Computed values

Q: What does DFT-r2SCAN give for B$_2$Cu$_2$O$_5$ [#2]?
A: The shear modulus is 41 GPa and the Young's modulus is 106 GPa.

Q: What does DFT-PBE give for Au$_2$GdMg [#123]?
A: The shear modulus is 8 GPa and the Young's modulus is 22 GPa.

Task: estimate the DFT-r2SCAN result for InPbTi$_6$ [#225] (non-spin-polarized).
Answer: shear modulus 52 GPa and Young's modulus 136 GPa

Q: What does DFT-r2SCAN give for ordered Hf$_{0.8}$Zr$_{0.2}$O$_2$ [#166]?
A: The shear modulus is 121 GPa and the Young's modulus is 316 GPa.

Task: estimate the DFT-r2SCAN result for AuLa$_2$Ni [#51].
Answer: shear modulus 15 GPa and Young's modulus 43 GPa

Task: estimate the r2SCAN+rVV10 result for Pr$_5$S$_6$Th$_3$ [#166] (non-spin-polarized).
Answer: shear modulus 27.6 GPa and Young's modulus 75 GPa

Q: What does DFT-r2SCAN give for Bi$_3$Cd$_4$K [#123]?
A: The shear modulus is 5 GPa and the Young's modulus is 15 GPa.

Q: What does DFT-PBE give for B$_4$Cr$_3$Re [#44]?
A: The shear modulus is 202 GPa and the Young's modulus is 500 GPa.

Q: What does DFT-r2SCAN give for Eu$_2$Sb$_2$Zn [#59]?
A: The shear modulus is 25.2 GPa and the Young's modulus is 62 GPa.
Experiment gives Eu2Sb2Zn (P63/mmc) a shear modulus of 28 GPa (polycrystal, ultrasonic pulse echo). Experiment gives Eu2Sb2Zn (hexagonal, Zn site half occupied, P63/mmc) a Young's modulus of 56.6 GPa (ceramic, ultrasonic sound velocities).

Q: What does DFT-r2SCAN give for CoMnO3(OH) [P21/m]?
A: The shear modulus is 147 GPa and the Young's modulus is 359 GPa.

Q: What does DFT-r2SCAN give for Ca$_2$HgO$_6$W [#14]?
A: The shear modulus is 28 GPa and the Young's modulus is 78 GPa.

Q: What does DFT-r2SCAN give for KPt$_2$Se$_3$ [#166]?
A: The shear modulus is 16 GPa and the Young's modulus is 40 GPa.

Q: What does r2SCAN+rVV10 give for H$_6$Th$_2$Y [#139]?
A: The shear modulus is 37 GPa and the Young's modulus is 98 GPa.

Task: estimate the r2SCAN+rVV10 result for AlF$_3$ [#221].
Answer: shear modulus 85.2 GPa and Young's modulus 212 GPa

Q: What does DFT-r2SCAN give for Ba$_2$O$_6$TeZn [#225]?
A: The shear modulus is 60 GPa and the Young's modulus is 156 GPa.

Task: estimate the DFT-r2SCAN result for B$_2$MnV$_3$ [#38] (non-spin-polarized).
Answer: shear modulus 190 GPa and Young's modulus 463 GPa

Task: estimate the DFT-r2SCAN result for ullmannite NiSSb.
Answer: shear modulus 57 GPa and Young's modulus 143 GPa

Task: estimate the DFT-r2SCAN result for NbO$_2$ [#14].
Answer: shear modulus 87 GPa and Young's modulus 232 GPa
As measured, NbO2 (tetragonal, I41/a) has a shear modulus of 97.19 GPa (296 K, Hill average from single-crystal constants, ultrasonic pulse).

Task: estimate the DFT-PBE result for Rh$_2$Y [#227].
Answer: shear modulus 64 GPa and Young's modulus 168 GPa

Q: What does DFT-r2SCAN give for ZnSi4C3N2 [Cmc21]?
A: The shear modulus is 159 GPa and the Young's modulus is 385 GPa.

Q: What does DFT-r2SCAN give for LuFeCo5P4 [Amm2]?
A: The shear modulus is 114.4 GPa and the Young's modulus is 291 GPa.

Q: What does DFT-r2SCAN give for aragonite (CCaO$_3$)?
A: The shear modulus is 39 GPa and the Young's modulus is 99 GPa.
In experiments on it, the shear modulus is 38.5 GPa (aragonite, 298 K, Voigt-Reuss-Hill average) and the Young's modulus is 92.6 GPa (aragonite).

Task: estimate the DFT-PBE result for C$_2$Mo$_2$Re [#139].
Answer: shear modulus 207 GPa and Young's modulus 515 GPa

Task: estimate the DFT-PBE result for BeCr$_2$O$_4$ [#227].
Answer: shear modulus 103.8 GPa and Young's modulus 264 GPa

Task: estimate the DFT-PBE result for MoN$_2$ [#194].
Answer: shear modulus 207 GPa and Young's modulus 512 GPa

Task: estimate the DFT-r2SCAN result for CsCl-type IrY.
Answer: shear modulus 46 GPa and Young's modulus 124 GPa

Q: What does r2SCAN+rVV10 give for KO$_{12}$Se$_2$V$_3$ [#173]?
A: The shear modulus is 25 GPa and the Young's modulus is 63 GPa.

Q: What does DFT-r2SCAN give for B$_2$Be [#216]?
A: The shear modulus is 230.2 GPa and the Young's modulus is 513 GPa.
In the lab, B2Be (phase not stated) shows a shear modulus of 154 GPa (ceramic, contains small amount of Be2B, density 2.25 g/cm3).

Task: estimate the DFT-r2SCAN result for Ac$_2$S$_5$Zr [#55].
Answer: shear modulus 33 GPa and Young's modulus 86 GPa

Q: What does DFT-r2SCAN give for C$_2$CdTi$_3$ [#194]?
A: The shear modulus is 88 GPa and the Young's modulus is 220 GPa.

Task: estimate the DFT-r2SCAN result for In$_2$ScSn [#123] (non-spin-polarized).
Answer: shear modulus 19 GPa and Young's modulus 51 GPa

Q: What does DFT-r2SCAN give for InLaNi$_2$ [#51]?
A: The shear modulus is 28.2 GPa and the Young's modulus is 76 GPa.